Calculated properties

Crystal, Symmetry, Case, Theory, Remark, Computed E_gap [eV], expt.
ScNb₂O₆ (scandium niobium oxide), "P2₁, monoclinic", -, r²SCAN-L, -, 0.0, -
PdAgCuS4, Imma, at 1.5 GPa, hybrid DFT (HSE06), -, 0.0, -
K₃NbO₈ (potassium niobium oxide), "I-42m, tetragonal", -, GW (G0W0 from PBEsol), -, 5.7, -
InAl₅As₃Bi₃, "P3m1, trigonal", lattice parameters set to InAl₅As₃Sb₃ values, DFT (PBEsol), -, 0.0, -
TiAsO₄F, "C2/m, monoclinic", lattice parameters set to HfAsO₄F values, DFT (r2SCAN), doubtful: this method may have relaxed the cell to another structure than the given one, 2.9, -
intermetallic Pd₈Sn₂Bi, "C2/m, monoclinic", uniaxial [100] strain of +1.6%, HISS, -, 0.0, -
Ba3MnSb2O6, P-3m1, at 3 GPa, PBEsol+DMFT, -, 0.0, -
Sc₂AsTe, "R-3m, rhombohedral", uniaxial [11-20] strain of +1%, hybrid DFT (HSE06), -, 0.0, -
ZnAl₂C (zinc aluminum carbide), "R-3m, rhombohedral", -, HISS, -, 0.0, -
Zn₃SiS₂F₆, "P-3m1, trigonal", -, HSE06+D3, -, 4.7, -
Zn₃V₂O₈ (zinc vanadium oxide), "R-3m, rhombohedral", (0001) in-plane biaxial strain of -2%, optPBE-vdW, -, 2.8, "unstrained Zn3V2O8 (Cmce): band gap = 2.96 eV (powder, UV-vis absorption edge with integrating sphere)"
zincblende CdSe, "F-43m, cubic", uniaxial [111] strain of +2.25%, OFR2, -, 0.7, "unstrained CdSe (sphalerite, F-43m): band gap = 1.7 eV (300 K, direct)"
ordered LiLuPdSi₀.₅Ge₀.₅, "R3m, rhombohedral", -, SCAN0, -, 1.4, -
Nb₃WC₂N₂, "P3m1, trigonal", -, DFT (r2SCAN), -, 0.0, -
Pb₂RuTaO₆ (lead ruthenium tantalum oxide), "P4/mmm, tetragonal", P = 10 GPa, HSEsol, -, 0.0, -
CaHOBr, "P6₃mc, hexagonal", -, DFT (PBEsol), -, 4.4, -